## SrCuSeF (P4/nmm), +1% uniaxial strain along [110]
HSE06 results
V/N: 18.5 Å³ per atom
experimental value: unstrained SrCuSeF (P4/nmm): volume = 18.25 Å³/atom (diffraction)

## NaBO$_{2}$ (sodium metaborate) (Cmc2$_{1}$), uniaxially strained by +3% along [010], zero transverse strain
DD-RSH-CAM results
theoretical E$_{g}$: 9.39 eV

## In$_{4}$CdAs$_{4}$Se (R3m)
PET-MAD-S 1.6 (machine-learned potential) results
V/N: 28.5 Å³ per atom

## Hg3In3As2PSe3 (Cm), +1.5% biaxial strain in the (010) plane
r2SCAN results
a-axis length: 7.567 angstrom
lattice parameter b: 12.75 angstrom
lattice constant c: 7.629 angstrom
mass per unit volume: 6.522 g/cm³
mean nearest-neighbor separation: 2.587 angstrom
shortest bond length from P to its first coordination sphere: 2.500 angstrom

## SnHgMg$_{2}$ (Fm-3m)
BLYP results
formation energy: -0.13 eV atom⁻¹

## ordered CdSe$_{0.4}$Te$_{0.6}$ (R3m)
HISS results
theoretical lowest direct band-gap energy E$_{dir}$: 1.370 eV

## AlPt$_{2}$Sc$_{3}$ (Immm)
SOGGA results
average DOS within approximately ±0.4 eV of the Fermi level: 0.614 states/eV per atom

## Cd$_{2}$SiTe$_{4}$ (I-42m)
PBEsol results
elastic modulus C$_{33}$: 32.06 GPa
elastic modulus C$_{44}$: 18.95 GPa
ν$_{VRH}$: 0.295
speed of sound (longitudinal, polycrystalline): 2.765 km s⁻¹
transverse sound velocity v$_{t}$ of the polycrystalline aggregate: 1.490 km s⁻¹
elastic Debye temperature θ$_{D}$: 154.0 K

## ZrO$_{2}$ (zirconium(IV) oxide) (Pca2$_{1}$)
PBEsol results
lowest zone-center optical phonon frequency (negative if imaginary): 124.4 cm-1
one-third of the trace of the high-frequency dielectric tensor: 5.523
isotropically averaged refractive index n(λ → ∞): 2.350
experimental value: ZrO2 (phase not stated): electronic permittivity = 4.8 (refractive index squared), refractive index = 2.15 (visible)

## In$_{2}$AuTi (P4/mmm)
rev-vdW-DF2 results
lowest zone-center optical phonon frequency (negative if imaginary): 44.50 cm-1

## La6As2SbBi3 (C2/m), at 6 GPa
r2SCAN results
V/N: 31.3 Å³ per atom

## hcp lutecium, under biaxial strain of +3% in the (11-20) plane
HSE12 results
theoretical E$_{g}$: 0.00 eV
experimental value: unstrained Lu (P63/mmc): band gap = 0 eV (a metal, no gap)

## La$_{6}$SbPSe$_{4}$ (C2/m)
PBEsol results
V/N: 28.2 Å³ per atom

## NbInTlLiTe$_{4}$ (I222)
r2SCAN results
mass per unit volume: 5.842 g/cm³
mean nearest-neighbor separation: 2.880 angstrom
a-axis length: 7.110 angstrom
lattice parameter b: 8.528 angstrom
lattice constant c: 8.715 angstrom
mean bond length between the Li site and its 14 nearest neighbours: 3.794 angstrom

## Si$_{5}$C$_{3}$ (R3m), uniaxial strain ε = -2% along [0001]
LDA results
average DOS within approximately ±0.2 eV of the Fermi level: 0.152 states/eV per atom

## Ni$_{6}$CuNb (Cmmm), under biaxial strain of -3% in the (001) plane
r2SCAN results
a-axis length: 4.946 angstrom
lattice parameter b: 6.793 angstrom
lattice constant c: 5.268 angstrom
mass per unit volume: 9.543 g/cm³
mean nearest-neighbor separation: 2.456 angstrom
shortest bond length from Nb to its first coordination sphere: 2.473 angstrom

## TlAgTe (Cmcm)
HSE06 results
remark: doubtful: it includes the strain energy of another functional's geometry
energy per atom referenced to the Pnma structure: 9.94 meV/atom

## BaSi2 (P6/mmm)
revTPSS results
V/N: 24.4 Å³ per atom
experimental value: volume = 26.87 Å³/atom (diffraction)

## monoclinic gallium sesquioxide, biaxially strained by +2% in the (001) plane, cell otherwise fixed
r2SCAN results
strain energy: 10.85 meV/atom
⟨σ$_{∥}$⟩ (tension positive): 7.992 GPa

## GaAl4N5 (I4/m), +1% uniaxial strain along [001]
PBEsol results
strain energy: 0.814 meV/atom
uniaxial stress (tension positive): 3.116 GPa

## TaGeSb (P4/nmm)
PBEsol results
(ρλ)_ab: 27.85 10⁻¹⁶ Ω m²
ν$_{VRH}$: 0.238
speed of sound (longitudinal, polycrystalline): 4.833 km s⁻¹
transverse sound velocity v$_{t}$ of the polycrystalline aggregate: 2.832 km s⁻¹
elastic Debye temperature θ$_{D}$: 352.3 K

## BiAuNa$_{2}$ (Cmcm)
optB86b-vdW results
remark: doubtful: it includes the strain energy of another functional's geometry
formation energy: -0.35 eV atom⁻¹

## ordered HgS$_{0.625}$Te$_{0.375}$ (P3m1)
PET-MAD-S 1.6 (machine-learned potential) results
B$_{0}$: 46 GPa

## In2Al3As4Sb (Cm)
r2SCAN results
mass per unit volume: 4.649 g/cm³
mean nearest-neighbor separation: 2.513 angstrom
a-axis length: 13.85 angstrom
lattice parameter b: 4.205 angstrom
lattice constant c: 10.28 angstrom
interaxial angle β in the conventional cell: 119.2 °